First-principles data

Compound & Space group & Case & observed & Method & Result \\
\hline
scheelite-type ScVO$_4$ & I4$_1$/a, tetragonal & (001) plane strained biaxially by +1% & unstrained ScVO4 (I41/amd): optical gap = 3.49 eV (77 K, lowest band of the luminescence excitation spectrum) & mBJ & calculated smallest valence-to-conduction band gap at the same k-point 3.353 eV \\
AgSnCl3 & P1 & - & - & GW (G0W0 from r²SCAN) & calculated smallest valence-to-conduction band gap at the same k-point 4.836 eV \\
SrHfSn$_2$O$_6$ & F$\bar{4}$3m, cubic & - & - & HSE06 hybrid DFT & calculated smallest valence-to-conduction band gap at the same k-point 3.932 eV \\
SiS2-type BeBr$_2$ & - & - & - & HSE06@PBE & calculated smallest valence-to-conduction band gap at the same k-point 6.632 eV \\
C$_4$H$_8$N$_2$O$_4$ & C2/m, monoclinic & at 4 GPa & - & HSE06+D3 & calculated smallest valence-to-conduction band gap at the same k-point 4.535 eV \\
C$_8$H$_8$I$_4$ & P2$_1$/c, monoclinic & uniaxial [010] strain of +3%, laterally clamped & - & DSH & calculated smallest valence-to-conduction band gap at the same k-point 4.723 eV \\
CdZnSe2 & Pmc21 & - & CdZnSe2 (alloy, F-43m): band gap = 2.1 eV (experimental value quoted from Adachi's 2009 compilation) & revPBE0 & calculated smallest valence-to-conduction band gap at the same k-point 2.591 eV \\
Cs2SeS2 & Cmc21 & - & - & HSE06 hybrid DFT & calculated smallest valence-to-conduction band gap at the same k-point 2.235 eV; harmonic average of the effective mass of holes over crystal directions 3.696 m₀ \\
rhombohedral perovskite LaGaO$_3$ & - & - & LaGaO3 (Pnma): band gap = 4.4 eV & DD-RSH-CAM & calculated smallest valence-to-conduction band gap at the same k-point 6.720 eV \\
Ca$_3$SeTe$_2$ & P$\bar{3}$m1, trigonal & in the Ca$_3$STe$_2$ lattice & - & HSE06 hybrid DFT & calculated smallest valence-to-conduction band gap at the same k-point 3.295 eV; harmonic average of the effective mass of holes over crystal directions 0.347 m₀; shear modulus (VRH average) 30.62 GPa; aggregate Young's modulus Y (VRH) 76.26 GPa; elastic stiffness c11 87.94 GPa; elastic stiffness c12 26.90 GPa \\
Ba5Sb2OSe & P4/mmm & - & - & r2SCAN meta-GGA & calculated smallest valence-to-conduction band gap at the same k-point 0.915 eV \\
stishovite (SiO2) & P42/mnm & - & optical gap = 8.75 eV (single crystal, 290 K, optical absorption threshold) & GGA-PBEsol & calculated smallest valence-to-conduction band gap at the same k-point 5.318 eV \\